[DFT (PBEsol)] intermetallic TaMo (Fd-3m, #227), in the unit cell of WMo: bulk modulus = 299 GPa
[HSE06 hybrid DFT] SnPTe3 (P21/m, #11): density of states within about 0.2 eV of the Fermi level = 0.322 states/eV per atom
[mBJ] KScSiSe2S2 (P21, #4) (remark: doubtful): electron effective mass = 1.99 m_e
[rev-vdW-DF2+SOC] europium oxybromide (P4/nmm, #129), ε_[001] = +0.8%, uniaxial: computed band gap = 0.00 eV
[r2SCAN meta-GGA] cobalt copper oxide (CoCuO4) (I41md, #109): formation energy = -0.65 eV/atom
[DFT-LDA] cesium lithium manganese chloride (Cs2LiMnCl6) (Fm-3m, #225) (remark: doubtful: it includes the strain energy of another functional's geometry): formation energy = -1.74 eV/atom
[DFT-LDA] urea (CH4N2O) (P-421m, #113): hole mass (harmonic mean over directions) = 3.937 m_e
[LAK] SrPtAl (P213), on the lattice of SrPtGa: density of states within about 0.4 eV of the Fermi level = 0.472 states/eV per atom
[HSE06 hybrid DFT] intermetallic NiCu6 (C2/m, #12), ε_[010] = -1.5%, uniaxial: computed band gap = 0.00 eV
[r2SCAN+D3(BJ)] tantalum ditelluride (Pa-3, #205): computed band gap = 0.00 eV [measured: TaTe2 (C2/m): band gap = 0 eV (metallic, no gap)]
[mBJ] perovskite SrBiO3, ε_biax = +3% in the (010) plane, all other strains zero: onset of strong absorption (10 per μm) = 1.481 eV, reflectance at 589 nm = 10.59 %, refractive index at 589 nm = 1.480, extinction coefficient at 589 nm = 0.686, refractive index at 193 nm = 1.999, extinction coefficient at 193 nm = 1.288
[DFT-LDA] TiAl2 (Cmmm), +6.75% shear strain between [001] and [010]: density of states within about 0.2 eV of the Fermi level = 0.452 states/eV per atom, energy relative to the unstrained cell = 23.70 meV/atom, shear stress = 7.360 GPa
[PET-MAD-S 1.6+D3(BJ) (machine-learned potential)] C6H8I4Hg2N2 (P-1, #2): shear modulus (Hill average) = 4.25 GPa, Young's modulus (Hill average) = 11.13 GPa, Poisson's ratio (Hill average) = 0.309
[SevenNet-l3i5 (machine-learned potential)] NbVInC (P-3m1): volume = 14.9 Å³/atom
[r2SCAN meta-GGA] intermetallic Mn5RuFe4 (P4/mmm, #123) (remark: doubtful): magnetic moment = 2.45 μB/atom
[DFT (PBEsol)] intermetallic HfNi2Zn (P4/mmm, #123): elastic Debye temperature = 309.3 K
[MACE-MPA-0 (machine-learned potential)] intermetallic Mg4IrPtIn2 (P-6m2, #187): formation energy = -0.44 eV/atom
[DFT (PBEsol)] sodium carbide (Immm, #71): computed smallest direct gap = 3.390 eV
[r2SCAN meta-GGA] intermetallic Pt3Co4Ni (Pm, #6): density of states within about 0.2 eV of the Fermi level = 0.808 states/eV per atom, spin polarisation near the Fermi level = -67.39 %, largest spin moment on one atom = 2.079 μB
[rVV10] C6H4BCl3N2S (C2/m) (remark: doubtful): hole mass (harmonic mean over directions) = 2.406 m_e
[HSE06 hybrid DFT] palmierite-type Ba3Nb2O8 (R-3m), at 1.5 GPa: lattice constant a = 6.033 Å, lattice constant c = 21.15 Å, density = 5.423 g/cm³, mean distance to the nearest neighbour = 2.014 Å, shortest distance from Nb to its first shell of neighbours = 1.822 Å, longest distance from Nb to its first shell of neighbours = 1.840 Å [measured: Ba3Nb2O8 (R-3m) at ambient pressure: a = 6.048, c = 21.289 Å (diffraction)]
[DFT (PBEsol)] zirconium molybdenum chromium carbide (Zr2Mo2CrC5) (R3m, #160), ε_[0001] = -1%, uniaxial: density of states within about 0.2 eV of the Fermi level = 0.422 states/eV per atom, spin polarisation near the Fermi level = 29.96 %, largest spin moment on one atom = 1.519 μB, energy relative to the unstrained cell = 1.237 meV/atom, uniaxial stress, positive in tension = -3.570 GPa
[optB86b-vdW] CaGeAs2 (I-42d, #122) (remark: doubtful: it includes the strain energy of another functional's geometry): formation energy = -0.49 eV/atom
[DFT (PBEsol)] intermetallic Ti4Al3 (P6/mmm, #191), ε_[11-20] = +1%, uniaxial: computed band gap = 0.00 eV